ordered NaTa₀.₅Nb₀.₅O₃ (R3) by SevenNet-l3i5+D3(BJ) (machine-learned potential) (remark: without LO-TO splitting) -> ω_max(Γ) 905 cm⁻¹
ordered GaP₀.₄As₀.₄Sb₀.₂ (Imm2) by GFN1-xTB (tight binding) -> lowest optical-branch frequency at the BZ center (negative for an imaginary mode) 32.34 cm⁻¹
TiNaSSe (Pmm2), under biaxial strain of +2% in the (001) plane by DFT-LDA -> d_max from Na to its first coordination shell 2.799 Å, (001) out-of-plane strain -2.251 %
Cd₃SeTe₂ (Imm2) by DFT (PBE) -> electron effective mass 0.04 m_e
InTiO₃ (R3c) by PET-OMat-S (machine-learned potential) -> C44 51.67 GPa, νH 0.313, polycrystalline longitudinal sound velocity 5.621 km/s, transverse sound velocity vt of the polycrystalline aggregate 2.932 km/s, θD from the mean sound velocity 427.0 K
rocksalt silver monofluoride by PET-OMAD-S (machine-learned potential) -> V/N 14.5 A^3/atom [experiment: volume = 14.89 Å³/atom (diffraction)]
Bi₅SbTe₉, nanosheet, in-plane strain: -1%, biaxial by HSEsol -> calculated direct gap Eg,dir 1.581 eV
NiTi₃Si₄ (Pm), under biaxial strain of -1% in the (001) plane by DFT (PBEsol) -> d_max from Ti to its first coordination shell 2.902 Å, (001) out-of-plane strain 1.956 %
CuNi₂Co (R3m) by DFT (PBEsol) -> magnetic moment per atom 0.70 μ_B/atom
K2NiF4-type VSr₂O₄ by DFT (PBEsol) -> formation energy per atom -2.89 eV/atom
ZB gallium(III) arsenide by r2SCAN meta-GGA -> reciprocal of the direction-averaged inverse hole effective mass 0.116 m_e [experiment: hole mass = 0.5 m_e (zinc blende)]
ordered Ta₀.₅Nb₀.₅N (Imm2) by DFT (PBE) -> calculated direct gap Eg,dir 0.671 eV